{"compound": "SrAlSi", "space_group": "P-6m2", "system": "(11-20) surface, 4.2 Å film", "method": "PBEsol", "specific surface energy [J/m^2]": 1.04}
{"compound": "WMoS₂Te₂", "space_group": "#156", "system": "P-on-Te substitution (next to 3 Mo), 1 in 8", "method": "PBE+D3(BJ)", "computed largest eigenvalue gap in the neighborhood of the Fermi level [eV]": 0.358, "computed energy separation between the highest filled and lowest empty states [eV]": 0.000}
{"compound": "cubic ZnTe(110) surface", "system": "4.4 Å film", "measured": "bulk ZnTe (F-43m): band gap 2.26 eV (298 K)", "method": "HSE06@PBE", "computed smallest direct gap [eV]": 3.155}
{"compound": "Sr₂PdO₃", "system": "(001)-oriented slab, about 13 Å thick, with Ca for the outermost Sr", "method": "PBEsol", "E_vac − E_CBM [eV]": 3.20}
{"compound": "LaOI", "space_group": "P4/nmm", "measured": "a = 4.144, c = 9.126 Å", "method": "PBE+D3(BJ)", "cell parameter a [Å]": 4.139, "length of lattice vector c [Å]": 8.984}
{"compound": "Al₂B₂PN₃", "space_group": "#6", "method": "PBEsol", "ρ [g cm⁻³]": 3.213, "avg. NN distance rNN [Å]": 1.733, "cell parameter a [Å]": 5.074, "b-axis lattice constant [Å]": 2.813, "length of lattice vector c [Å]": 5.382, "lattice angle β of the conventional cell [deg]": 91.37}
{"compound": "YCd₄SbS₂O₂", "space_group": "#123", "method": "MACE-MPA-0 (machine-learned potential)", "E_f [eV atom⁻¹]": -0.85}
{"compound": "BAl₅N₆", "space_group": "#1", "method": "PBE", "ρ [g cm⁻³]": 3.145, "avg. NN distance rNN [Å]": 1.745, "B–neighbour distance averaged over the 4 closest atoms [Å]": 1.812}
{"compound": "B20 NiSi", "space_group": "P213", "system": "(001) surface, 9.0 Å film", "measured": "NiSi (Pnma): work function 4.82 eV", "method": "r2SCAN", "work function φ [eV]": 4.80}
{"compound": "Ta₅NbC₃", "space_group": "#1", "method": "r2SCAN", "cell parameter a [Å]": 3.115, "b-axis lattice constant [Å]": 4.946, "length of lattice vector c [Å]": 8.240}
{"compound": "Sr2GaTaO6", "space_group": "I4/m", "measured": "volume 12.27 Å³/atom (298 K, diffraction)", "method": "LDA", "V/N [Å³/atom]": 11.9}
{"compound": "L10 NiCu", "space_group": "P4/mmm", "system": "(110) surface, 10.5 Å film", "method": "LDA", "work function φ [eV]": 5.22}
{"compound": "SnSSe", "system": "sheet", "method": "HSE06", "remark": "doubtful", "IP [eV]": 6.63}
{"compound": "Sc₃Al₂N₅(010) surface", "space_group": "#71", "system": "6.6 Å film", "method": "PBEsol", "avg. NN distance rNN [Å]": 2.101, "z_max − z_min of the slab's atomic positions [Å]": 4.458, "closest atom–atom distance [Å]": 2.003}
{"compound": "Ag(0001) surface", "space_group": "#166", "system": "14.6 Å film", "method": "SCC-DFTB (tight binding)", "DOS within ~0.2 eV of EF [states/eV per atom]": 0.359}
{"compound": "ScInN₂(110) surface", "space_group": "#123", "system": "11.4 Å film", "method": "PBE", "remark": "doubtful: it includes the strain energy of another functional's geometry", "specific surface energy [J/m^2]": 0.79}